Simulation summary

Calculations on WTaS3Se in P3m1 with PBE+D3(BJ) yield a heat of formation of -0.9 eV per atom. Calculations on Sr2FeOsO6 in Fm-3m with PBE yield a heat of formation of -1.9 eV per atom. With revTPSS, we obtain for tetragonal hafnium oxide a softest optical mode frequency at q = 0 (negative if unstable) of 97.15 cm⁻¹. With r2SCAN, we obtain for CoAuCu in P3m1 a calculated E_gap of 0.0 eV. With vdW-DF-cx, we obtain for alpha-lanthanum dicarbide an average DOS within approximately ±0.2 eV of the Fermi level of 0.321 states/eV per atom and a Fermi velocity averaged over the Fermi surface of 7.654 10⁵ m/s. With GFN1-xTB (tight binding), we obtain for ordered In0.5Ga0.25Al0.25N in I-42m a total energy with respect to the I-4-ordered phase of 17.12 meV per atom. Calculations on manganese selenide in P63/mmc ((10-10) in-plane biaxial strain of +0.5%) with PBEsol yield a volume per atom of 18 Å3/atom. As measured, unstrained MnSe (P63mc) has a volume of 24.70 Å³/atom (diffraction). With PBEsol, we obtain for Rb4NCl in C2/m (-2.4% biaxial strain in the (001) plane) an energy difference ΔE with respect to the unstrained lattice of 1.763 meV per atom and a mean biaxial stress (tension positive) of -0.250 GPa. With PBEsol, we obtain for ordered Sn0.5Si0.5O2 in P321 (remark: without LO-TO splitting) a top zone-centre optical mode of 1160 cm⁻¹. Calculations on FePdAs2Se2 in P21 (5 GPa) with LDA yield a volume per atom of 16 Å3/atom. With GW (G0W0 from PBE), we obtain for 3R-MoTe2 in R3m a calculated Eg^dir of 1.392 eV. As measured, MoTe2 (P63/mmc) has a smallest direct gap of 1.06 eV (spectroscopic ellipsometry). With rev-vdW-DF2, we obtain for lithium indium oxide in P4/mmm (5 GPa) a unit-cell parameter a of 3.740 angstrom, a c-axis length of 2.880 angstrom, a crystallographic density Dx of 6.337 g/cm³, a mean nearest-neighbour distance of 1.993 angstrom, a shortest center-to-vertex distance in the Li coordination polyhedron of 1.870 angstrom and a maximum first-shell Li–neighbour separation r_max of 1.870 angstrom. Calculations on Mg3Ag2Se4 in P-43m with PBE+D3(BJ) yield a softest optical mode frequency at q = 0 (negative if unstable) of 31.70 cm⁻¹. With PET-OMat-S (machine-learned potential), we obtain for MnFe2CoPt2 in P2/m a heat of formation of -0.1 eV per atom. Calculations on Sn2AsI in Pmc21 with r2SCAN+rVV10 (remark: doubtful: it includes the strain energy of another functional's geometry) yield a heat of formation of -0.1 eV per atom. Calculations on Ti3Mo3C2N4 in P3m1 with PBE yield an average DOS within approximately ±0.4 eV of the Fermi level of 0.429 states/eV per atom.